DFT results

According to MACE-MPA-0 (machine-learned potential), the neutral palladium vacancy (V_Pd) in K₂PdO₂ (Cmc2₁) (30-site supercell, all Δμ = 0 relative to the elemental phases) has an E_f of 1.41 eV.
At the BEEF-vdW level, Y substituting for Sc in ScTiCo2 (P4/mmm) (1 in 8) (remark: doubtful: it includes the strain energy of another functional's geometry) shows a ΔE_sub of 0.80 eV.
According to DFT (PBEsol), the neutral zinc vacancy (V_Zn) (site 1 of 2) in Hf₅CuZn₄ (P4/mmm) (40-site supercell, all Δμ = 0 relative to the elemental phases) has an E_f of 1.79 eV.
According to r²SCAN+D3(BJ), YI3 (R-3) has an E_form of -1.92 eV atom⁻¹. Experimentally, it has a formation enthalpy of -573.2 kJ/mol.
According to r2SCAN meta-GGA, the (311) surface plane of CrIr₃ (Pm3̄m) (slab thickness = 5.7 Å) has a density of states within about 0.2 eV of the Fermi energy of 1.062 states/eV per atom, a spin polarization P close to the Fermi level of 28.54 % and a maximum local spin moment of 3.299 μ_B.
At the r²SCAN+rVV10 level, L12 Ni₃Fe (Pm3̄m) shows a density of states within about 0.4 eV of the Fermi energy of 0.595 states/eV per atom, a spin polarization P close to the Fermi level of -60.15 % and a maximum local spin moment of 3.199 μ_B. Measurements on it find an ordered moment of 2.75 μB (for Fe, neutron diffraction).
At the DFT (PBEsol) level, the (11-20) surface of LaPdSi (P63/mmc) (4.2 Å film) shows a surface energy γ of 1.42 J m⁻².
At the r2SCAN meta-GGA level, the (112̄0) surface plane of YZr₃C₂S₂ (P3m1) (slab thickness = 6.9 Å) shows an E_vac − EF of 3.06 eV.
According to DFT (PBEsol), the (110) surface plane of MnCo₄ (I4/m) (slab thickness = 7.7 Å) has a surface energy γ of 3.38 J m⁻².
At the HISS level, the (010) surface plane of double perovskite La₂NiRuO₆ (slab thickness = 11.3 Å) shows an E_vac − E_VBM of 6.16 eV.
At the HSE06 hybrid DFT level, the (101) surface plane of TiVGe (P4/nmm) (slab thickness = 9.5 Å) shows a calculated band gap of 0.00 eV.
At the r²SCAN+SOC level, the (101̄0) surface plane of YNb₂B₆ (P6/mmm) (slab thickness = 14.1 Å) shows an E_vac − EF of 5.05 eV.
At the TM level, the (001) surface plane of Ta₄InSe₄S₄ (F4̄3m) (slab thickness = 5.2 Å) shows a density of states within about 0.2 eV of the Fermi energy of 0.802 states/eV per atom.
According to DFT (PBEsol), Hf substituting for Ta (site 2 of 2) in TaSi2C3 (Cm) (1 in 6) has a density of states within about 0.4 eV of the Fermi energy of 0.263 states/eV per atom.
At the r2SCAN meta-GGA level, the (11-20) surface of Ta3AsP2 (P-6m2) (6.6 Å film) shows an average nearest-neighbor distance of 2.480 Å, a slab thickness between the outermost nuclei of 5.748 Å and a minimum interatomic distance of 2.436 Å.
At the DFT (PBEsol) level, double perovskite Ba₂NiMoO₆ (Fm3̄m) shows a total magnetic moment per atom of 0.20 μB per atom.
At the HSE06 hybrid DFT level, the (100) surface plane of Ga₂BAs₃ (I4̄m2) (slab thickness = 9.4 Å) shows a calculated band gap of 0.55 eV.
At the GAM level, MgCd2ZnS4 (R3m) shows a hole effective mass mh* harmonically averaged over directions of 0.550 m_e.
According to PET-OMAD-S (machine-learned potential), MgZr₃ (Pmmn) has a bulk modulus of 80 GPa.
According to r2SCAN meta-GGA, K substituting for Cs (8-fold site) in Cs3MnH5 (I4/mcm) (1 in 12) has a total spin moment per cell of 20 μ_B and a maximum local spin moment of 3.698 μ_B.
According to BEEF-vdW, silicon at the bismuth position (Si_Bi) in LaBiAl₂O₆ (Imm2) (site fraction 1/4) has a total spin moment per cell of 0.999 μ_B.
At the DFT (PBEsol) level, Ca substituting for Y (site 1 of 2) in Y2Te3 (Fddd) (1 in 16) shows a calculated widest band gap in the vicinity of the Fermi level of 0.388 eV and a calculated HOMO-LUMO energy gap ΔEHL of 0.000 eV.
At the DFT-LDA level, the (010) surface of GaAlS3 (Pnma) (7.1 Å film) (remark: doubtful: it includes the strain energy of another functional's geometry) shows a surface energy γ of 0.67 J m⁻².
According to mTASK, the (100) surface plane of Al₂PAs (Pca2₁) (slab thickness = 3.4 Å) has a calculated direct band gap of 3.469 eV.